Calculated properties

BaCa₂Sb₂ in P-3m1 | PET-OMat-S (machine-learned potential) | V/N: 39.6 Å3/atom
InAuO in Cmme, at 12 GPa | r²SCAN | V/N: 16.9 Å3/atom
TiNbRu2 in Pmma, +1% biaxial strain in the (001) plane | GGA-PBE | V/N: 15.4 Å3/atom
Sr2HfTiO6 in P4/mmm, +1.5% uniaxial strain along [110], other dimensions held | GGA-PBEsol | avg. NN distance r_NN: 2.149 angstrom | distance from hafnium to the closest atom in its first coordination shell: 2.016 angstrom | longest Hf bond length in the first coordination shell: 2.083 angstrom
VWN₂ in P-6m2 | SevenNet-0 (machine-learned potential) | V/N: 9.6 Å3/atom
titanium diselenide, 2D form | r²SCAN (remark: without LO-TO splitting) | highest-frequency Γ mode without LO–TO splitting: 313 cm^-1
TiMo3CN3 in P3m1, -1.6% biaxial strain in the (0001) plane | LAK | electronic density of states near the Fermi level (within about 0.2 eV): 0.286 states/eV per atom
MoSnS₂Te₂ in P-6m2 | TPSS | theoretical band gap: 0.00 eV
Hf2SSe3 in P-3m1, P-3m1 order with 12% unlike pairs | PET-MAD-S 1.6+D3(BJ) (machine-learned potential) | relative energy vs. P3m1 ordering: 0.491 meV atom⁻¹
Ni₉Cd₃O₁₆ in C2 | PBE+U | theoretical E_g sampled on the k-grid (possibly larger than the full-zone gap, set to 0 when less than 0.1 eV): 0.00 eV
K₅AgTe₃ in P-62m | GGA-PBE | theoretical direct band gap: 1.231 eV
WMo2ReS8, sheet | GGA-PBE | lattice parameter along the a axis: 3.180 angstrom | cell parameter along the b axis: 11.15 angstrom | avg. NN distance r_NN: 2.398 angstrom | z_max − z_min of the atomic positions: 3.160 angstrom
ordered Sn₀.₅Si₀.₅O₂ in Cmmm, pressurized to 8 GPa | r²SCAN+rVV10 (remark: without LO-TO splitting) | highest-frequency Γ mode without LO–TO splitting: 904 cm^-1
ordered CsCl₀.₅I₀.₅ in R-3m | RPBE | theoretical band gap: 3.98 eV
InHgB2C2 in P-3m1 | rVV10 | lattice parameter along the a axis: 2.832 angstrom | c lattice constant: 11.48 angstrom | volumetric mass density: 7.520 g cm⁻³ | avg. NN distance r_NN: 2.034 angstrom
WCr3O8 in Pm, -1.5% biaxial strain in the (001) plane | MACE-MPA-0 (machine-learned potential) | V/N: 11.3 Å3/atom
Sb₂RuFeO₆ in R3 | vdW-DF-C09 | electronic density of states near the Fermi level (within about 0.2 eV): 0.617 states/eV per atom | spin polarization around the Fermi energy: 29.34 % | largest local spin magnetic moment μ_spin: 3.560 μB
ordered Hf₀.₂₅Ti₀.₇₅O₂ in P2, ε_biax = +3% in the (001) plane, all other strains zero | PET-OMAD-S+D3(BJ) (machine-learned potential) | elastic strain energy: 25.74 meV atom⁻¹ | mean in-plane stress (negative in compression): 12.30 GPa
A15 V₃As in Pm-3n, biaxial ε_∥ = +1.5%, (110) plane | GGA-PBEsol | volumetric mass density: 7.259 g cm⁻³ | avg. NN distance r_NN: 2.409 angstrom | distance from arsenic to the closest atom in its first coordination shell: 2.600 angstrom | longest As bond length in the first coordination shell: 2.644 angstrom | relative change in the (110) interplanar spacing: -1.072 %
stannite Cu₂CoSiS₄ | GGA-PBE (remark: not the ground state) | electronic density of states near the Fermi level (within about 0.2 eV): 0.302 states/eV per atom | spin polarization around the Fermi energy: -66.54 % | largest local spin magnetic moment μ_spin: 2.122 μB
Hf₂Zr₂S₃Se₅ in P3m1, biaxial ε_∥ = +1%, (0001) plane | PBE+D3(BJ) | elastic strain energy: 2.009 meV atom⁻¹ | mean in-plane stress (negative in compression): 1.419 GPa
zinc-blende BP in F-43m, -1.5% biaxial strain in the (111) plane | GGA-PBE | theoretical direct band gap: 3.188 eV; vs observed: BP (F-43m): smallest direct gap 4.25 eV (film, photo- and electroreflectance)
moncheite (platinum ditelluride) | rev-vdW-DF2 | electronic density of states near the Fermi level (within about 0.2 eV): 0.426 states/eV per atom
V3Al in Pm-3n | AM05 | magnetization M: 0.21 μB/atom